Calculated properties

| compound | space group | case | theory | remark | result | expt. |
|---|---|---|---|---|---|---|
| tetragonal RhPd₂Be₃ | #123 | (102)-oriented surface | r2SCAN | - | E_vac − EF 4.54 eV | - |
| Rb2PbO2 | P-1 | - | Kwant, on bands from HSE06 with spin-orbit coupling | or more | zero-bias tunneling resistance 5 log₁₀ of Ω cm² | - |
| tetragonal AgGaS₂ | - | - | derived from AMSET without the carriers' screening of phonons (r2SCAN's bands fitted to HSE06's, with spin-orbit coupling), and from the phonons' Boltzmann equation (r2SCAN+rVV10) | - | peak n-type ZT at room temperature with the calculated lattice thermal conductivity 0.0903 | - |
| monoclinic HgGa₂Se₃ | #11 | - | HSE06 with spin-orbit coupling where it matters, at 300 K | - | HSE06 electron DOS mass 1.12 m0 | - |
| tetragonal Zn₅SeS₄ | #119 | - | HSE06+D3 | - | calculated smallest direct gap 3.14 eV; calculated Eg^SOC 3.06 eV; mass per unit volume 4.48 g/cm3; E_compound − E_competing phases 5 meV/atom | - |
| tetragonal CdIn₄Sb₄S | #82 | - | r2SCAN+rVV10 | - | mass per unit volume 5.55 g/cm3; E_compound − E_competing phases 73 meV/atom; E_coh per atom 2.86 eV per atom | - |
| CsCl-type LuZn | - | - | r2SCAN | - | atomic volume 20.7 Å^3/atom | volume = 21.27 Å³/atom (diffraction) |
| rhombohedral Ba₂IrZn | #160 | - | r2SCAN+rVV10 | - | E_form -0.28 eV per atom | - |
| Zn4Se3S | I-42m | temperature: 300 | r2SCAN+rVV10 | - | maximum directional lattice thermal conductivity at room temperature from the Boltzmann transport equation with r2SCAN 18.33 W m-1 K-1; isotope-pure κph at room temperature, averaged over directions (BTE, r2SCAN) 18.23 W m-1 K-1; τ_4ph⁻¹/τ_tot⁻¹ for heat-carrying modes (r2SCAN-BTE, T = 300 K) 15.0 %; Λ at κ_cum/κL = 0.5 (r2SCAN phonon BTE, 300 K) 294.0 nm; r2SCAN-BTE κl ∥ a at room temperature 17.10 W m-1 K-1; κL along b at room temperature (r2SCAN, phonon BTE) 17.10 W m-1 K-1 | - |
| orthorhombic CsErSiS₄ | #19 | - | HSEsol | 4f levels left out | calculated smallest direct gap 3.94 eV; calculated Eg^SOC 3.88 eV | - |
| orthorhombic HgZn₃Te₄ | #31 | - | r2SCAN+rVV10 | - | min. optical phonon freq. (Γ point) 26 cm-1; highest zone-centre vibrational frequency including the LO shift 202 cm-1 | - |
| orthorhombic Ni₂Se | #63 | - | Meep, on r2SCAN | - | extinction ratio of the wire-grid polariser at a wavelength of 365 nm 15.8 dB; wire-grid transmission for the passed polarisation at 365 nm 60 % | - |
| monoclinic Ga₂AlAsTe₃ | #8 | - | r2SCAN | - | atomic volume 28.9 Å^3/atom | - |
| rhombohedral Ba₂SrTeO₆ | #148 | - | r2SCAN with the gap of HSE06, with independent particles | - | k (film, λ = 532 nm) 0.00; film RI at 532 nm 1.90 | - |
| alpha-La(IO₃)₃ | - | (201)-oriented surface | r2SCAN | - | surface energy per unit area 0.50 J m-2 | - |
| orthorhombic CaCu₅Ga₇ | #44 | - | r2SCAN | - | atomic volume 14.8 Å^3/atom | - |
| rhombohedral BiScO₃ | #161 | - | HSE06 | - | calculated electronic band gap 4.46 eV | - |
| rhombohedral Ta₇W | #166 | (101̄1)-oriented surface | r2SCAN+rVV10 | - | E_vac − EF 3.94 eV | - |
| tetragonal Ca₂ZnGe₂O₇ | #113 | - | r2SCAN | - | E_form -2.36 eV per atom | - |
| monoclinic Na₃Zn₂SbO₆ | #12 | - | r2SCAN | - | r2SCAN-BTE κl ∥ a at room temperature 5.71 W m-1 K-1; κL along b at room temperature (r2SCAN, phonon BTE) 5.51 W m-1 K-1; c-axis phonon thermal conductivity κph at room temperature (Boltzmann transport equation, r²SCAN meta-GGA) 4.15 W m-1 K-1; Λ at κ_cum/κL = 0.5 (r2SCAN phonon BTE, 300 K) 23.4 nm; isotope-pure κph at room temperature, averaged over directions (BTE, r2SCAN) 5.12 W m-1 K-1; τ_4ph⁻¹/τ_tot⁻¹ for heat-carrying modes (r2SCAN-BTE, T = 300 K) 8.7 % | - |
| hexagonal Cr₂GaC | #194 | (101̄0)-oriented surface | r2SCAN | - | surface energy per unit area 1.87 J m-2 | - |
| trigonal Bi₄Sb₃Te | #164 | - | r2SCAN+rVV10 | - | bulk modulus B 37 GPa | - |
| monoclinic HfNb₃C₄ | #12 | - | r2SCAN | - | elastic shear modulus 210 GPa; E 510 GPa | - |
| cubic LaPd₃Se₄ | #223 | (211)-oriented surface | r2SCAN | - | surface energy per unit area 0.67 J m-2 | - |